TaWNi3Cu (R3m) was studied in DFT (LDA), where its volume equals 12 Å³/atom.
Within SevenNet-l3i5 (machine-learned potential), Fe5Co2Pt2Ni (P4/mmm) (+1% uniaxial strain along [110]) (remark: doubtful: it relaxed to a cell whose proportions differ from the given one's by over 8%) is found to have a volume of 12 Å³/atom.
Within DFT-PBEsol, Cu2InAlO4 (C2/m) is found to have a volume of 12 Å³/atom.
Within DFT-PBE, ordered GaTe$_{0.5}$Se$_{0.5}$ (Fmmm, no. 69) (+1% (001) biaxial strain) is found to have a lattice constant a of 6.629 Å, a lattice constant b of 11.44 Å, a lattice constant c of 11.37 Å, a density of 5.328 g/cm³, a mean distance to the nearest neighbour of 2.736 Å and a shortest distance from Ga to its first shell of neighbours of 2.478 Å.
Within Tersoff (force field), wurtzite ZnO (P6$_{3}$mc, no. 186) (uniaxially strained by -1% along [0001]) is found to have an energy relative to the unstrained cell of 0.543 meV/atom and a uniaxial stress, positive in tension of -1.468 GPa.
PtNi$_{4}$Ge$_{3}$ (Pm, no. 6) was studied in PET-OMat-S (machine-learned potential), where its bulk modulus equals 139 GPa.
Zn$_{2}$Cd$_{3}$CuO$_{6}$ (P3m1, no. 156) was studied in MACE-MPA-0 (machine-learned potential) (remark: without LO-TO splitting), where its top optical phonon equals 536 cm-1.
Within DFT-HSE06, HfCrN$_{2}$ (P4/mmm, no. 123) is found to have a largest spin moment on one atom of 3.043 μB.
Within DFT-PBEsol, Lu$_{2}$O$_{3}$ (P6/mmm, no. 191) (remark: without LO-TO splitting) is found to have a top optical phonon of 691 cm-1. In experiments on Lu2O3 (Ia-3), the highest zone-centre phonon is 612 cm⁻¹ (Raman).
Within PBE+D3(BJ), InB3N3As (Pmm2) is found to have an energy of formation of 0.1 eV/atom.
Within SevenNet-0 (machine-learned potential), ordered Mg$_{0.25}$Cd$_{0.25}$Zn$_{0.5}$O (P3m1, no. 156) (P3m1-type order, 30% pairs of dissimilar atoms) is found to have a volume of 13 Å³/atom.
ScBN$_{2}$ (Cm, no. 8) (+2% (001) biaxial strain) was studied in DFT-PBE, where its longest distance from B to its first shell of neighbours equals 1.706 Å and its strain normal to the (001) plane equals -1.686 %.
TaTiC$_{2}$ (R3m, no. 160) was studied in PET-OMAD-S (machine-learned potential), where its volume equals 13 Å³/atom.
ordered In$_{0.5}$Al$_{0.5}$P$_{0.5}$As$_{0.5}$ (P3m1, no. 156) was studied in DFT-PBEsol, where its volume equals 24 Å³/atom.
Within PET-OMat-S (machine-learned potential), GaAgCs$_{2}$Cl$_{6}$ (P4/mmm, no. 123) is found to have a bulk modulus of 19 GPa.
Within DFT-PBE, C2Si (P3m1) is found to have a volume of 9 Å³/atom.